2H-WTe2 in P63/mmc, sheet, 1 layer; DFT-PBE; calculated energy gap: 1.13 eV [measured: WTe2 (1T' monolayer, Pmn21): band gap 0.06 eV (monolayer, film, ARPES)]